First-principles data

compound  symmetry  case  functional  remark  result  expt.
Ti3NbN4  Pm-3m, No. 221  -  PET-OMAD-S (machine-learned potential)  -  bulk modulus K 275 GPa  -
CaCd4Se4Te  Cm, No. 8  -  optB88-vdW  -  DOS near E_F (about ±0.4 eV) 0.294 states/eV per atom  -
LiRhF4  Cmmm, No. 65  +1.2% [010] uniaxial strain  Hartree-Fock+SOC  -  average volume per atom 12 Å³/atom  -
ScIn3Te6  R3  -  M08-SO  -  theoretical lowest direct bandgap 2.031 eV  -
NaLi2AlF6  R-3, No. 148  -  DFT (PBEsol)  -  single-crystal elastic constant C33 125.4 GPa; single-crystal elastic constant C44 30.73 GPa; ν (Hill average) 0.258; polycrystalline P-wave velocity 6.169 km/s; shear sound speed (polycrystalline) 3.524 km/s; Debye temperature from elastic constants 531.6 K  -
Ga4NP2As  I-42m, No. 121  +1.8% [110]/[001] shear strain  DFT-LDA  -  strain energy 1.430 meV per atom; shear stress 1.437 GPa  -
RuO2  P42/mnm, No. 136  -  SCAN+rVV10  -  DOS near E_F (about ±0.4 eV) 0.565 states/eV per atom  -
ordered In0.5Ga0.5P0.5Sb0.5  P3m1, No. 156  +2.25% [0001]/[1-100] shear strain  MACE-MPA-0 (machine-learned potential)  without LO-TO splitting  maximum zone-center phonon frequency (no LO-TO splitting) 316 cm⁻¹  -
zinc-blende BP  -  -2.4% [001] uniaxial strain  GFN1-xTB (tight binding)  -  average volume per atom 12 Å³/atom  unstrained BP (F-43m): volume = 11.77 Å³/atom (diffraction)
Cs2KMoI6  Fm-3m  -  HSE06 hybrid DFT  -  total magnetic moment per atom 0.3 μB per atom  -
AuIn2  Fm-3m, No. 225  -1.6% [111] uniaxial strain  r2SCAN meta-GGA  without LO-TO splitting  maximum zone-center phonon frequency (no LO-TO splitting) 123 cm⁻¹  -
cubic BSb  -  -  r2SCAN meta-GGA  -  average volume per atom 18 Å³/atom  -
LaPtGe2Si  I4mm, No. 107  -  MS0  doubtful: it includes the strain energy of another functional's geometry  formation energy per atom -0.8 eV atom⁻¹  -
Ti3C  R-3c  on the lattice of Ti3O  GFN1-xTB (tight binding)  -  lowest optical-branch frequency at the BZ center (negative for an imaginary mode) 170.1 cm⁻¹  -
Nb4Mn  I4/m  +3% biaxial strain in the (001) plane  HSE06 hybrid DFT  without LO-TO splitting  maximum zone-center phonon frequency (no LO-TO splitting) 237 cm⁻¹  -
LaY3Sc4Sb4  I4mm, No. 107  -  rSCAN  doubtful: it includes the strain energy of another functional's geometry  formation energy per atom -1.0 eV atom⁻¹  -